Computed values

[DFT-PBEsol] Sn3GeO8 in Immm, (100) in-plane biaxial strain of +1.5%: electron band mass = 0.18 m_e
[PBE+D3(BJ)] rhombohedral AlF3, (0001) in-plane biaxial strain of +3%: calculated minimum vertical band gap = 7.555 eV [measured: unstrained AlF3 (R-3c): band gap = 11.0 eV (approximate value)]
[DFT-PBEsol] layered Li2MnO3 in C2/m, +0.75% uniaxial strain along [100] (remark: not the ground state): lattice constant a = 4.930 Å, lattice constant b = 8.450 Å, c = 4.982 Å, crystallographic density Dx = 3.970 g/cm3, mean nearest-neighbor separation = 1.935 Å, distance from oxygen to the closest atom in its first coordination shell = 1.890 Å [measured: Li2MnO3 (C2/m): a = 4.937, b = 8.532, c = 5.03 Å (diffraction, on the paper's own axes); unstrained Li2MnO3 (monoclinic, C2/m): density = 3.9 g/cm³]
[revPBE+D3(BJ)] SnSiO4 in P2, at 3 GPa: calculated band-gap energy = 2.2 eV
[DFT-PBE] KLiNb2O6 in R32, at 3 GPa: volume = 12 Å³ per atom
[DFT (LDA)] stannite Cu2HgSiTe4 in I-42m: minimum optical phonon frequency ω_min at the Γ point (imaginary modes negative) = 33.08 cm^-1
[PET-OMAD-S (machine-learned potential)] InAsSTe2, 2D sheet (remark: without LO-TO splitting): highest-frequency Γ mode without LO–TO splitting = 236 cm^-1
[DFT-PBEsol] ScCoGa5 in P4/mmm: electronic DOS in a window of about ±0.2 eV centered on the Fermi energy = 0.302 states/eV per atom
[RPBE] CoNi3Si8 in Pmmm (remark: doubtful): electronic DOS in a window of about ±0.4 eV centered on the Fermi energy = 0.227 states/eV per atom
[DFT-PBEsol] NiO, 2D sheet: electronic DOS in a window of about ±0.4 eV centered on the Fermi energy = 0.947 states/eV per atom, degree of spin polarisation around EF = -47.22 %, max. atomic spin moment ms = 0.858 μB
[DFT-r2SCAN] GeSi2O6 in C222, -0.5% strain applied along the [100] axis (remark: doubtful): directionally averaged hole effective mass (harmonic mean) = 2.876 m_e
[DFT-PBEsol] NbNiSi4 in F222: electronic DOS in a window of about ±0.2 eV centered on the Fermi energy = 0.710 states/eV per atom
[HSEsol] MgSiN2 in P3m1: calculated band-gap energy = 2.7 eV [measured: MgSiN2 (Pna21): band gap = 5.6 eV (X-ray emission and absorption)]
[DFT-r2SCAN] CdZn3O4 in Cm: E_f = -1.5 eV/atom
[rev-vdW-DF2] Ge2Ga2Te5 in P-3m1, -2.4% biaxial strain in the (0001) plane: strain perpendicular to the (0001) plane = 2.460 %
[HSE06@PBE] Ga3PAs2 in Cc: calculated band-gap energy = 1.8 eV